Calculated properties

| Compound | Space group | Case | experiment | Theory | Remark | Result |
|---|---|---|---|---|---|---|
| Sn8S3SeTe4 | R-3m | fixed Pb8S3SeTe4 cell | - | r²SCANh | - | theoretical minimum vertical band gap 0.411 eV |
| As4SO3 | P1 | - | - | rVV10 | - | heat of formation -0.58 eV/atom |
| ordered Mg0.8Cd0.2Te | I-4m2 | - | - | PET-OMAD-S (machine-learned potential) | - | second-order elastic constant C44 14.50 GPa; VRH Poisson's ratio 0.382; longitudinal acoustic velocity (polycrystalline average) 3.540 km/s; transverse wave speed c_T in a polycrystalline solid 1.547 km/s; Debye temperature (elastic) 161.3 K |
| InGa2AlP3Sb | Cm | - | - | r²SCAN | - | heat of formation -0.39 eV/atom |
| Ga3BN3As | P3m1 | - | - | r²SCAN+SOC | - | heat of formation -0.18 eV/atom |
| Ge7S3Se4 | R3m | - | - | r²SCAN | doubtful: it relaxed to a cell whose proportions differ from the given one's by over 8% | heat of formation -0.17 eV/atom |
| TaFeRh2 | P4/mmm | on the lattice of TaRuRh2 | - | GGA-PBEsol | without LO-TO splitting | top zone-centre optical mode 220 cm^-1 |
| TaN | P-62m | external pressure of 4 GPa | - | HISS | - | DOS within ~0.2 eV of E_F 0.058 states/eV per atom |
| CsInBr3 | Imm2 | - | - | GGA-PBEsol | - | electron band mass 1.13 m_e |
| ordered W0.25Mo0.75Se2 | P-6m2 | ε_[11-20] = +0.75%, uniaxial | - | PET-OMAD-S+D3(BJ) (machine-learned potential) | - | min. optical phonon freq. at Γ (imag. as negative) 21.64 cm^-1 |
| Pd5Sn7 | I4mm | - | - | HSE | - | theoretical E_g 0.00 eV |
| InGa4AlSb6 | P3m1 | - | - | MACE-MPA-0 (machine-learned potential) | - | bulk modulus K 47 GPa |
| LuNi | Pm-3m | - | - | r²SCAN | - | λ_e-ph 0.253; electron mean free path (EMFP) at 300 K 10.55 nm |
| Mg3BN3 | P4/mmm | - | - | PBEsol on HSE06 bands + SOC | - | electron mobility averaged over all directions at 300 K 175.2 cm²/(V s); electron mobility in the ab plane at 300 K 210.8 cm²/(V s); electron mobility parallel to c at 300 K 103.9 cm²/(V s); μ_n (∥ strain plane, avg., 300 K) 210.8 cm²/(V s); 300 K electron mobility, perpendicular to the plane of strain 103.9 cm²/(V s) |
| ordered Hg0.5Zn0.5O | R3m | - | - | MACE-MPA-0 (machine-learned potential) | without LO-TO splitting | top zone-centre optical mode 537 cm^-1 |
| Ta3WAs4 | C2 | - | - | LDA | - | DOS within ~0.2 eV of E_F 0.433 states/eV per atom |
| ordered Sn0.2Ge0.2Si0.6 | R3m | - | - | GGA-PBEsol | - | DOS within ~0.2 eV of E_F 0.083 states/eV per atom |
| RbHSe | P2_1/m | - | - | rSCAN | doubtful: it includes the strain energy of another functional's geometry | heat of formation -0.81 eV/atom |
| Si-III | - | - | volume 18.26 Å³/atom (diffraction) | TPSS | - | average volume per atom 18.2 Å³/atom |
| Li3Nb2BiO9 | P-3m1 | - | - | MACE-MPA-0 (machine-learned potential) | - | heat of formation -2.04 eV/atom |
| CaCN2 | P6_3/mmc | - | CaCN2 (R-3m): volume 14.54 Å³/atom (diffraction) | r²SCAN | - | average volume per atom 14.6 Å³/atom |
| Au3Zn2Al | Cmmm | at 7.5 GPa | - | HSE | without LO-TO splitting | top zone-centre optical mode 274 cm^-1 |
| MgPbAsP | I212121 | - | - | GGA-PBEsol | without LO-TO splitting | top zone-centre optical mode 336 cm^-1 |
| Cd3Zn2Se2Te3 | Imm2 | +2% biaxial strain in the (010) plane, other dimensions held | - | PET-OMat-S (machine-learned potential) | - | strain energy 7.012 meV per atom; avg. in-plane stress (+ = tension) 1.747 GPa |